A two-dimensional structure of 1T-SnSe2 (space group P-3m1, no. 164) (2L) was studied in MACE-MPA-0+D3(BJ) (machine-learned potential), where its cleavage energy equals 0.4 J/m2.
Within DFT (PBEsol), a diamond cubic Si(001) slab (d_slab = 6.8 Å, hydrogen termination) is found to have an ionization potential of 5.2 eV.
Within MACE-MPA-0 (machine-learned potential), a neutral vacant C site (Va_C) in TaZrC2 (space group R-3m, no. 166) (28-atom supercell, referenced to the pure elements) is found to have a formation energy E_f of 1.1 eV.
Experimentally, NiSi (Pnma) has a formation enthalpy of -89.6 kJ/mol (298 K). NiSi (space group Pmmn, no. 59) was studied in DFT (PBE) (remark: doubtful: it includes the strain energy of another functional's geometry), where its formation energy per atom equals -0.4 eV atom⁻¹.
Mo substituting for Nb in TiNbRu4Al2 (space group R-3m) (1 in 4) was studied in DFT (PBE) (remark: doubtful: it includes the strain energy of another functional's geometry), where its substitution energy equals 0.7 eV.
P replacing S (P_S) (site 2 of 2) in SnTiS2Se2 (space group P3m1, no. 156) (12.5% P substitution) was studied in PBE+D3(BJ), where its cell length a equals 3.601 angstrom, its c-axis lattice parameter equals 11.50 angstrom, its average bond length at the dopant site (3 nearest neighbors) equals 2.566 angstrom and its volume change per atom equals -2.153 %.
Within DFT-LDA, the (010) surface of GaAl2As3 (space group Imm2) (6.1 Å film) is found to have a conduction band minimum below the vacuum level of 5.0 eV.
Br replacing Se (Br_Se) (site 1 of 4) in MoSeTe (space group Pm, no. 6) (sublattice concentration 1/8) was studied in rev-vdW-DF2, where its average DOS within approximately ±0.4 eV of the Fermi level equals 0.349 states/eV per atom.
Within PBE+D3(BJ), a two-dimensional structure of HfSTe (space group P3m1, no. 156) (5L) is found to have a ⟨d_NN⟩ of 2.648 angstrom, a z_max − z_min of the atomic positions of 28.20 angstrom and a mean spacing of neighbouring layers of 6.243 angstrom.
CuAgCo2 (space group P1, no. 1) was studied in DFT (PBEsol), where its cell length a equals 2.584 angstrom, its cell length b equals 4.389 angstrom, its c-axis lattice parameter equals 4.616 angstrom, its mass per unit volume equals 9.742 g/cm³, its ⟨d_NN⟩ equals 2.463 angstrom and its Co–neighbour distance averaged over the 12 closest atoms equals 2.582 angstrom.
Within r2SCAN meta-GGA, TiHfC (space group Cmmm, no. 65) is found to have a formation energy per atom of -0.8 eV atom⁻¹.
Within WC, a LuYLa2O6(11-20) slab (space group P3m1, no. 156) (5.7 Å thick film) (remark: doubtful: it includes the strain energy of another functional's geometry) is found to have a surface energy of 1.3 J/m2.
Experiment gives CoTe2 (Pnnm) a = 5.318, b = 6.319, c = 3.886 Å (single crystal, 293 K, single-crystal X-ray diffraction, on the paper's own axes). orthorhombic CoTe2 was studied in DFT (PBE), where its cell length a equals 5.341 angstrom, its cell length b equals 6.299 angstrom and its c-axis lattice parameter equals 3.921 angstrom.
Within DFT (PBE), N replacing O (N_O) (site 4 of 5) in NbPb2AlO6 (space group Pmm2, no. 25) (8.33% N substitution) is found to have a cell length a of 3.983 angstrom, a cell length b of 7.856 angstrom, a c-axis lattice parameter of 4.061 angstrom, an average bond length at the dopant site (2 nearest neighbors) of 2.013 angstrom and a volume change per atom of 0.575 %.
Sn2GeSi2 (space group Imm2) was studied in DFT-LDA, where its average DOS within approximately ±0.4 eV of the Fermi level equals 0.124 states/eV per atom.
ordered Na0.5Li0.5CrF4 (space group Immm, no. 71) was studied in HSE06 hybrid DFT, where its calculated largest energy gap near the Fermi level equals 5.044 eV, its calculated energy separation between the highest filled and lowest empty states equals 5.044 eV and its maximum local spin moment equals 2.392 Bohr magnetons.
Within DFT (PBE), a Ge2Sb2Te5(010) slab (space group Cm, no. 8) (12.2 Å thick film) is found to have a ⟨d_NN⟩ of 2.802 angstrom, an extent of the slab's atomic coordinates along the surface normal of 9.871 angstrom and a separation of the closest pair of atoms of 2.745 angstrom.
Within DFT (PBE), ZrHfCN (space group P3m1, no. 156) is found to have an average DOS within approximately ±0.2 eV of the Fermi level of 0.317 states/eV per atom, a Fermi velocity averaged over the Fermi surface of 5.078 10⁵ m/s, an arithmetic mean of the Voigt and Reuss shear moduli of 144.2 GPa, a Young's modulus (Voigt–Reuss–Hill average) of 359.2 GPa, an elastic tensor component C11 of 456.3 GPa and an elastic tensor component C12 of 147.9 GPa.
When HgSe (F-43m) is measured, the shear modulus is 14.8 GPa (isotropic average of measured elastic constants), the C11 is 59.5 GPa (300 K, 10 MHz ultrasonic pulse-echo), the C12 is 43.07 GPa (300 K, 10 MHz ultrasonic pulse-echo), the C44 is 22 GPa (cubic) and the Poisson's ratio is 0.361 (isotropic average of measured elastic constants). Within AM05, zinc blende HgSe (space group F-43m, no. 216) (remark: doubtful) is found to have an arithmetic mean of the Voigt and Reuss shear moduli of 11.64 GPa, a Young's modulus (Voigt–Reuss–Hill average) of 32.42 GPa, an elastic tensor component C11 of 58.28 GPa, an elastic tensor component C12 of 46.53 GPa, an elastic tensor component C44 of 18.34 GPa and an isotropic Poisson ratio (VRH) of 0.393.
Within revPBE, a sheet of TiMoTe4 (remark: doubtful) is found to have an E_vac − E_F of 4.9 eV.
an AgAu2(0001) slab (space group P-3m1, no. 164) (7.0 Å thick film) was studied in SevenNet-0 (machine-learned potential), where its surface energy equals 0.5 J/m2.
PdNiSi (space group P3m1) was studied in SevenNet-0 (machine-learned potential), where its volume per atom equals 13 Å3/atom.
A (111) film of NiSi2 (about 9 Å thick, with W for the outermost Si) was studied in DFT (PBEsol), where its spin polarization around the Fermi energy equals 41.56 %.
Within PET-OMAD-S (machine-learned potential), ordered LiGaSe0.5S1.5 (space group Cm, no. 8) is found to have an aggregate shear-wave velocity V_S of 2.253 km/s and a Debye temperature from elastic constants of 275.0 K.